Calculated properties

Crystal; Space group; Case; Theory; Remark; Result; experiment
TlSc3; Pm-3m, cubic; -; vdW-DF-cx; without LO-TO splitting; ω_max(Γ) 225 cm-1; -
Pb3Mg3Se5Te; P3m1, trigonal; -; r2SCAN; -; conduction-band effective mass 0.81 m_0; -
KSbF6; R-3, rhombohedral; -; HISS; -; volume per atom 16 Å³ per atom; -
Ga3In5S8; P3m1, trigonal; -; PBEsol; -; hole effective mass mh* harmonically averaged over directions 0.681 m_0; -
AlPO4; P6222; -; WC; -; volume per atom 15 Å³ per atom; AlPO4 (P3121): volume 12.86 Å³/atom (diffraction)
In2Cd2AuRh; P4/mmm, tetragonal; -; LDA; doubtful: it includes the strain energy of another functional's geometry; enthalpy of formation -0.1 eV/atom; -
Te; Pm-3m, cubic; at 6 GPa; GW (G0W0@PBEsol); -; computed band gap 0.0 eV; Te (trigonal) at ambient pressure: band gap 0.33 eV (300 K, direct)
CdSrGe2As4; P1, triclinic; -; PBEsol; -; enthalpy of formation -0.2 eV/atom; -
Al2Cu4Y3; C2/m, monoclinic; -; PBEsol; -; DOS near EF (about ±0.2 eV) 0.692 states/eV per atom; -
AlNaSiSe4; I-4, tetragonal; on the lattice of AgAlSiSe4; HSE06; -; computed band gap 3.6 eV; -
Au3Pd4Mo; I4/mmm, tetragonal; -; r2SCAN; -; "calculated density 14.50 g/cc; mean nearest-neighbor separation 2.769 angstrom; lattice parameter along the a axis 3.995 angstrom; c 15.96 angstrom; mean Mo-site bond distance (CN = 12) 2.775 angstrom"; -
AuCoMn2Sb2; P-4m2, tetragonal; -; PBEsol; -; volume per atom 18 Å³ per atom; -
CuGaO2; Pna21; -; HSE06; -; "absorption edge at α = 10 μm⁻¹ 2.594 eV; reflectivity R(λ = 589 nm) 16.16 %; real refractive index (589 nm) 2.284; 589 nm extinction coefficient 0.336; real refractive index (193 nm) 1.925; 193 nm extinction coefficient 0.719"; -
Sr2Ta2O7; C2/m; -; r2SCAN; -; bulk modulus B 90 GPa; -
CClSb; I4mm, tetragonal; -; HSE06+BSE; -; "exciton binding energy (lowest direct state) 2.914 eV; energy of the lowest optically active exciton 2.450 eV"; -
NiNa2O2; Immm, orthorhombic; -; MACE-MPA-0 (machine-learned potential); -; volume per atom 13 Å³ per atom; NiNa2O2 (Cmc21): volume 11.84 Å³/atom (diffraction)